Computed values

Pb2ZrTiO6 (space group P4/mmm, no. 123), at 6 GPa | PBE | theoretical smallest direct gap 1.669 eV
SnCSi6 (space group P-42m, no. 111), -1.5% biaxial strain parallel to (001) | HSEsol | theoretical smallest direct gap 0.372 eV
YInN2 (space group Cmmm, no. 65) | B3LYP | theoretical smallest direct gap 2.442 eV
Ga3AlP4 (space group Pmm2) | PW91 | theoretical smallest direct gap 1.702 eV
MgGe2O5 (space group Cmcm, no. 63), at 5 GPa | HSE06 | theoretical smallest direct gap 4.617 eV
Ag2CO3 (space group P21/m), -0.8% uniaxial strain along [010] | GW (G₀W₀@PBE) | theoretical smallest direct gap 2.519 eV
YAlSe3 (space group R3c, no. 161) | PBE | theoretical smallest direct gap 1.497 eV
In3AlP4 (space group Cm, no. 8), uniaxial strain ∥ [001]: -2.4%, transverse dimensions constant | GLLB-SC | theoretical smallest direct gap 2.204 eV [experimental value: In3AlP4 (alloy, P63mc): band gap = 2.05 eV (nanostructure, 300 K, cathodoluminescence)]
wurtzite ZnS (space group P63mc), +2.25% uniaxial strain along [0001] | GW (G₀W₀@PBEsol) | theoretical smallest direct gap 3.233 eV [experimental value: unstrained ZnS (2H, P63mc): band gap = 3.91 eV (2 K, gap at Gamma)]
GeBi2S2Te2, free-standing 2D crystal, in-plane uniaxial ε = +1.6%, ⊥ shortest lattice translation | HSE06 | theoretical smallest direct gap 1.553 eV
InGaS2 (space group R3m, no. 160) | HSE06@PBE | theoretical smallest direct gap 1.632 eV
LiCuCl2 (space group R-3m, no. 166), at 6 GPa | HSE06 | theoretical smallest direct gap 4.715 eV
willemite-II Si3N4, ε_[001] = -1%, uniaxial | LDA | theoretical smallest direct gap 4.080 eV [experimental value: unstrained Si3N4 (c (cubic), Fd-3m): band gap = 4.8 eV]
Sc2Y2AlN5 (space group R3m, no. 160), +0.75% biaxial strain parallel to (0001) | PBEsol (remark: doubtful: the gap is so narrow that the bands may be crossed or inverted) | theoretical smallest direct gap 1.014 eV
Sc6InN7 (space group Immm, no. 71), ε_[010] = -3%, uniaxial | AM05 (remark: doubtful: the gap is so narrow that the bands may be crossed or inverted) | theoretical smallest direct gap 0.252 eV
GeSiN2O (space group Cm, no. 8), ε_[001] = +1.2%, uniaxial | HSE06@PBE | theoretical smallest direct gap 5.074 eV